First-principles data

ZrTaTe4 (space group P-3m1) / rev-vdW-DF2 / lattice constant a 3.791 Å / lattice constant c 13.51 Å
YF, sheet / PBE (remark: doubtful: the cell's symmetry or starting geometry may have kept it from a lower structure) / lattice constant a 3.625 Å
C11b Cr2Al (space group I4/mmm) / PBEsol / lattice constant a 2.926 Å / lattice constant c 8.581 Å [experiment: a = 3.004, c = 8.648 Å (tetragonal)]
VW2NbS8 (space group Pmm2) / PBE+D3(BJ) / lattice constant a 3.189 Å / lattice constant b 11.94 Å / lattice constant c 5.520 Å
Zn3CdAs8 (space group C222) / r2SCAN / lattice constant a 10.84 Å / lattice constant b 11.10 Å / lattice constant c 4.470 Å
calcite-type CoCO3 / PBE / lattice constant a 4.688 Å / lattice constant c 15.03 Å [experiment: a = 4.66, c = 15.08 Å (G0_1 type)]
VTaC2 (space group R-3m) / PBE / lattice constant a 3.081 Å / lattice constant c 14.89 Å / density 10.41 g/cm³ / mean distance to the nearest neighbour 2.153 Å / shortest distance between two atoms 2.137 Å
In3As2Sb (space group I-4m2), substitutional Te on the Sb site, 1/5 substitution / PBE / lattice constant a 4.486 Å / lattice constant c 19.18 Å / mean distance from the doped site to its 4 nearest neighbours 2.943 Å / change in volume per atom 0.843 %
CdMgSSe (space group R3m) / PBEsol / lattice constant a 4.155 Å / lattice constant c 20.36 Å
PtCuAl4 (space group Cmme), substitutional In on the Al site (next to 11 Al and 4 Pt), 1/24 substitution / PBE / lattice constant a 5.237 Å / lattice constant b 8.620 Å / lattice constant c 8.533 Å / mean distance from the doped site to its 15 nearest neighbours 3.107 Å / change in volume per atom 1.325 %
ordered Zr0.5Ti0.5O2 (space group Pmn21) / PBEsol / lattice constant a 3.894 Å / lattice constant b 6.239 Å / lattice constant c 9.273 Å / density 2.994 g/cm³ / mean distance to the nearest neighbour 1.884 Å / shortest distance between two atoms 1.790 Å [experiment: Zr0.5Ti0.5O2 (orthorhombic, Pbcn): density = 5.15 g/cm³ (theoretical density from unit cell)]
tetragonal BaTiO3, biaxially strained by -2.4% in the (001) plane / PBE / lattice constant a 3.900 Å / lattice constant c 4.424 Å [experiment: unstrained BaTiO3 (tetragonal perovskite, P4mm): a = 3.99, c = 4.03 Å (298 K, diffraction)]
Ca3PbF8 (space group Pm-3m), O substituting for F, 1 in 16 / PBE / lattice constant a 5.623 Å / mean distance from the doped site to its 10 nearest neighbours 2.659 Å / change in volume per atom -1.141 %
ordered Ta0.5Nb0.5N (space group P-6m2), substitutional vanadium on the Ta site, 11.1% V doping / PBEsol / lattice constant a 2.943 Å / lattice constant c 5.513 Å / mean distance from the doped site to its 6 nearest neighbours 2.155 Å / change in volume per atom -1.002 %
RuCoAl2 (space group Fm-3m), Mn substituting for Ru, 1 in 8 / PBE / lattice constant a 5.869 Å / mean distance from the doped site to its 8 nearest neighbours 2.590 Å / change in volume per atom -0.031 %
La3Ni2B2N3 (space group I4/mmm) / PBEsol / lattice constant a 3.721 Å / lattice constant c 19.81 Å / density 7.239 g/cm³ / mean distance to the nearest neighbour 2.024 Å / shortest distance between two atoms 1.445 Å [experiment: a = 3.729, c = 20.562 Å (diffraction), density = 6.942 g/cm³ (tetragonal, calculated from X-ray cell)]